At the revPBE level, HfN5TaTi3 (No. 160) shows an average DOS within approximately ±0.2 eV of the Fermi level of 0.403 states/eV per atom. According to DFT-LDA, beta-Pd3Mg (Pm-3m) has a lowest optical-branch frequency at the BZ center (negative for an imaginary mode) of 146.1 cm-1. At the GGA-PBE level, CaO2STi (No. 123) (remark: without LO-TO splitting) shows an ω_max(Γ) of 420 cm-1. According to PET-MAD-S 1.6 (machine-learned potential), BaCl2F2Sr (No. 166) has a bulk elastic modulus of 30 GPa. At the HSE06@PBE level, Rb2Li2TeSe3 (P3m1) (at 0.5 GPa) shows a theoretical bandgap of 1.4 eV. At the DFT-LDA level, MoNTi (No. 119) ((001)-plane biaxial strain: +1.6%, cell clamped out of plane) shows a theoretical bandgap of 0.0 eV. At the GGA-PBEsol level, GaIn2Sb3 (No. 156) (+4.5% biaxial strain parallel to (10-10)) shows a unit-cell edge length c of 11.58 Å, a calculated density of 5.336 g/cm^3, a mean nearest-neighbor separation of 2.774 Å, a minimum distance from Sb to its nearest neighbors of 2.724 Å, a maximum distance from Sb to its first-shell neighbors of 2.909 Å and an out-of-plane strain normal to (10-10) of -3.256 %. At the r²SCAN level, CrS2 (Fd-3m) (spins ferromagnetic) shows an average DOS within approximately ±0.4 eV of the Fermi level of 0.525 states/eV per atom, a near-EF spin polarization of 69.73 % and a largest single-site spin moment (m_max) of 2.499 μ_B. At the PET-OMAD-S (machine-learned potential) level, WMoN2 (P-3m1) (+3% uniaxial strain along [1-100]) shows a ΔE vs. the undeformed cell of 9.997 meV per atom and a σ_uniaxial (tensile > 0) of 10.72 GPa. In experiments on Si2W (I4/mmm), the volume is 13.48 Å³/atom (diffraction). At the GGA-PBEsol level, beta-Si2W shows an atomic volume of 13 Å^3/atom. According to DFT-LDA, Br2CdCl2Mg (No. 8) has an atomic volume of 24 Å^3/atom. According to WC, CsMn2P2 (I4/mmm) (spins ferromagnetic) (remark: doubtful: it includes the strain energy of another functional's geometry) has a ΔEf of -0.5 eV atom⁻¹. According to GGA-PBE, MoHfCN (R3m) (remark: doubtful: it includes the strain energy of another functional's geometry) has a ΔEf of -0.7 eV atom⁻¹. At the GGA-PBEsol level, a 2D slab of GaS shows a valence band maximum below the vacuum level of 6.3 eV. Measurements on PbSe0.5Te0.5 (alloy, Fm-3m) find a band gap of 0.3 eV (300 K, optical gap). According to HSE, ordered PbSe0.5Te0.5 (No. 160) has a theoretical bandgap of 0.9 eV. At the PET-OMat-S (machine-learned potential) level, AlAs4In6Sb3 (No. 160) (+1% biaxial strain parallel to (0001)) shows a ΔE vs. the undeformed cell of 1.730 meV per atom and an average in-plane stress (tensile positive) of 0.873 GPa.